Simulation summary

1. AuCu3-type UAl3, [001] axis strained by +2.25%, remaining dimensions unchanged: TM (remark: not the ground state; doubtful) mean Fermi velocity 2.563 10⁵ m/s
2. Sr2HfO4 in I4/mmm, tetragonal, under an applied pressure of 15 GPa: revPBE0 calculated smallest direct gap 6.236 eV
3. AgAuS in Ima2, orthorhombic, ordered, space group P1, 50% unlike pairs: r2SCAN+D3(BJ) density 8.385 g/cm³, mean distance to the nearest neighbour 2.384 Å, lattice constant a 8.096 Å, lattice constant b 8.021 Å, lattice constant c 8.219 Å [experimental value: AgAuS (petrovskaite): density 9.44 g/cm³ (X-ray density)]
4. LaNbB4 in P6/mmm, hexagonal: RPA@r2SCAN (remark: doubtful: it includes the strain energy of another functional's geometry) formation energy -0.58 eV/atom
5. Cr6FeCo5 in Immm, orthorhombic: DFT (PBEsol) density 8.323 g/cm³, mean distance to the nearest neighbour 2.422 Å, lattice constant a 3.965 Å, lattice constant b 5.602 Å, lattice constant c 11.90 Å, mean distance from the Cr site to its 8 nearest neighbours 2.428 Å
6. C5H3ClN2O2 in P1, triclinic, under an applied pressure of 4 GPa: r2SCAN+D3(BJ)-ATM+SOC electron effective mass 1.62 m_e
7. Y4IrNi3 in I4/mmm, tetragonal: SevenNet-l3i5 (machine-learned potential) bulk modulus 90 GPa
8. Pb2CdSn3S6 in C2/m, monoclinic, uniaxial strain ∥ [100]: -2%: DFT (PBEsol) energy relative to the unstrained cell 2.937 meV/atom, uniaxial stress, positive in tension -1.924 GPa
9. CdI2-type YbI2 in P-3m1: rev-vdW-DF2 electron effective mass 0.58 m_e
10. La4AsSe7 in P-4m2, tetragonal, keeping the La4AsTe7 lattice: DFT (PBEsol) density of states within about 0.4 eV of the Fermi level 0.225 states/eV per atom
11. ordered BaIn2.5Al1.5 in P-4m2, tetragonal, (001)-plane biaxial strain: -0.75%: DFT (PBEsol) volume 26.4 Å³/atom
12. PdGeSe4 in P2/m, +1% biaxial strain in the (100) plane: r2SCAN+D3(BJ) volume 22.5 Å³/atom
13. Co8Fe4AlSi3 in Pm-3m, cubic, (001)-plane biaxial strain: -3%: PBEsol+DMFT largest lasting moment of a d shell in the paramagnet 2.459 μB, largest instantaneous moment of a d shell 2.686 μB
14. CaSiP2O8 in C2/c, monoclinic, uniaxial strain ∥ [001]: -1.2%: DFT (r2SCAN) lattice constant a 15.47 Å, lattice constant b 4.979 Å, lattice constant c 7.603 Å, density 3.266 g/cm³, mean distance to the nearest neighbour 1.616 Å, shortest distance from P to its first shell of neighbours 1.501 Å
15. Ta7Cu6 in R-3m, +1% biaxial strain in the (0001) plane: PET-MAD-S 1.6 (machine-learned potential) volume 15.1 Å³/atom
16. ScVTa2O8 in P2, monoclinic: PBEsol+DMFT largest lasting moment of a d shell in the paramagnet 1.948 μB, largest instantaneous moment of a d shell 2.141 μB
17. BaRhIrSi2 in I-4m2, tetragonal: SCAN+rVV10 formation energy -0.92 eV/atom
18. Sr3In2O6 in I4/mmm, tetragonal, (001)-plane biaxial strain: -1.5%: DFT (r2SCAN) volume 15.5 Å³/atom
19. Au7Ag2 in P-31m, trigonal: DFT (LDA) density of states within about 0.2 eV of the Fermi level 0.253 states/eV per atom
20. Zr3Pt3Al2Ga in Amm2, orthorhombic: DFT (r2SCAN) (remark: doubtful: it relaxed to a cell whose proportions differ from the given one's by over 8%) volume 17.7 Å³/atom
21. Ga5AlN2As4 in Cm, monoclinic, uniaxial strain ∥ [001]: +3%: DFT (LDA) density of states within about 0.4 eV of the Fermi level 0.042 states/eV per atom
22. YPdSb2 in P4/nmm, tetragonal: PBEsol+SOC density of states within about 0.4 eV of the Fermi level 0.547 states/eV per atom
23. Ca2Co3PdGe2P2 in C2, monoclinic: DFT (PBEsol) density of states within about 0.2 eV of the Fermi level 0.597 states/eV per atom, spin polarisation near the Fermi level 21.08 %, largest spin moment on one atom 0.615 μB
24. Zr2CoAu3 in P4mm, tetragonal: PBEsol+DMFT calculated band gap 0.00 eV
25. In4Al3NAs6 in R3m, +4.5% biaxial strain in the (0001) plane: DFT (PBEsol) energy relative to the unstrained cell 37.23 meV/atom, mean in-plane stress, positive in tension 5.208 GPa
26. C12H24MnN6O2S4 in P2_1/c, monoclinic, under an applied pressure of 2 GPa: rVV10 volume 9.5 Å³/atom [experimental value: C12H24MnN6O2S4 (P21/c) at ambient pressure: volume 10.80 Å³/atom (200 K, diffraction)]
27. Hf3Mn5Zn2 in Amm2, orthorhombic: DFT (PBEsol) (remark: doubtful) magnetic moment 0.13 μB/atom
28. CoTaNbSb3 in I2_12_12_1, orthorhombic: DFT (r2SCAN) density of states within about 0.4 eV of the Fermi level 0.619 states/eV per atom, spin polarisation near the Fermi level -10.44 %, largest spin moment on one atom 1.712 μB
29. Hf2MnAu9 in P4/mmm, tetragonal, keeping the Nb2MnAu9 lattice: DFT (LDA) magnetic moment 0.38 μB/atom
30. MgCo2B2 in I4/mmm, tetragonal: LDA (VWN) density of states within about 0.2 eV of the Fermi level 0.286 states/eV per atom
31. Pt3Cu4Sn in C2/m, monoclinic: hybrid DFT (HSE06) (remark: doubtful: it includes the strain energy of another functional's geometry) formation energy -0.29 eV/atom
32. LiBaSrO6At in F-43m, cubic: hybrid DFT (HSE06) (remark: doubtful) hole mass (harmonic mean over directions) 1.344 m_e